When BaTi₂Cr₂O₉ [Pmmn] is calculated with PBE+U, the largest local magnetic moment (spin contribution) is 2.190 μB.
We ran rSCAN on Au3Zn3SnGe [Pm] (remark: doubtful: it includes the strain energy of another functional's geometry) and found that its formation enthalpy is -0.02 eV per atom.
When NaAu₄Bi₂ [R3̄m] is calculated with GGA-PBEsol, the formation enthalpy is -0.06 eV per atom.
We ran GGA-PBEsol on MgZnSn2O6 [R3] and found that its cell parameter a is 5.293 Å, its c lattice constant is 14.10 Å, its density ρ is 6.161 g cm⁻³, its mean nearest-neighbour distance is 2.038 Å, its shortest center-to-vertex distance in the Mg coordination polyhedron is 2.055 Å and its longest center-to-vertex distance in the Mg coordination polyhedron is 2.183 Å.
When Al₃As₂Sb [I4̄m2] (-1.5% uniaxial strain parallel to [001]) is calculated with r²SCAN, the cell parameter a is 4.156 Å, the c lattice constant is 17.25 Å, the density ρ is 3.931 g cm⁻³, the mean nearest-neighbour distance is 2.505 Å, the shortest center-to-vertex distance in the Sb coordination polyhedron is 2.618 Å and the longest center-to-vertex distance in the Sb coordination polyhedron is 2.618 Å.
We ran optB88-vdW on YSc₂InN₄ [R3̄m] (-2.4% uniaxial strain parallel to [0001]) and found that its harmonic average of the effective mass of holes over crystal directions is 0.574 m₀.
We ran LDA on a nanosheet of niobium(IV) selenide (NbSe₂) (both in-plane lattice constants changed by +1%) and found that its electron work function is 5.82 eV.
When wurtzite beryllium monoxide (biaxial ε∥ = +0.5%, (0001) plane) is calculated with Tersoff (force field), the atomic volume is 7.5 Å^3/atom. In experiments on unstrained BeO (P63mc), the volume is 6.90 Å³/atom (diffraction).
When YCuOS [Pmm2] (biaxial ε∥ = +1.6%, (001) plane) is calculated with GGA-PBEsol, the cell parameter a is 3.880 Å, the unit-cell edge length b is 4.301 Å, the c lattice constant is 4.028 Å, the density ρ is 4.954 g cm⁻³, the mean nearest-neighbour distance is 2.181 Å and the shortest center-to-vertex distance in the S coordination polyhedron is 2.352 Å.
We ran GGA-PBE on CrTiHfN₃ [P3m1] and found that its net magnetic moment μ is 0.00 μ_B/atom.
We ran PBE+D3(BJ) on SnReS₂Se₂ [P3m1] (biaxial ε∥ = +1.5%, (0001) plane) and found that its atomic volume is 21.4 Å^3/atom.
When RbAgS [P4/nmm] is calculated with HSE06+D3(BJ), the calculated VBM–CBM gap is 1.73 eV.